According to HSE06, a sheet of GaS has an electron affinity of 3.53 eV.
In experiments on ZrO2 (Pca21), a = 5.26, b = 5.068, c = 5.077 Å (diffraction, on the paper's own axes). At the PBEsol level, ZrO2 (Pca21) shows a lattice constant a of 5.258 Å, a lattice constant b of 5.054 Å and a lattice constant c of 5.073 Å.
At the MACE-MPA-0 (machine-learned potential) level, InScZnO4 (R3m, #160) shows a volume of 13.1 Å³ per atom.
At the HSE06@PBE level, a (010) slab of GaBO2S (Ima2, #46) (t_film = 9.0 Å) shows a calculated band gap of 2.18 eV.
At the r2SCAN+D3(BJ) level, the (100) surface of tetragonal ZrOS (P4/nmm) (14.4 Å film) shows a calculated band gap of 1.63 eV.
At the rev-vdW-DF2 level, neutral tungsten on the sulfur site (WS) (site 5 of 6) in TaWMoS6 (Cm, #8) (27 atoms/cell) shows a density of states within about 0.4 eV of the Fermi level of 0.206 states/eV per atom.
According to PBE, TaWTe4 (Pmn2_1, #31) has a calculated band gap of 0.00 eV.
At the r2SCAN+rVV10 level, a sheet of GeBiSbTe4 (R3m, #160) (1 monolayer) (remark: doubtful) shows an ionization energy of 5.36 eV.
According to PBE, GaAl2N3 (P3m1, #156) has a lattice constant a of 3.157 Å and a lattice constant c of 15.30 Å.
At the PBE level, AlB3As4 (P-43m, #215) shows a volume of 16.3 Å³ per atom.
At the LDA level, a (001) slab of beta-ZrSi (t_film = 9.4 Å) (remark: doubtful: it includes the strain energy of another functional's geometry) shows a surface energy of 2.10 J/m².
According to r2SCAN+D3(BJ), a sheet of As2Te3 (C2/m, #12) (thickness of 4 layers) has an electron effective mass of 0.91 electron masses.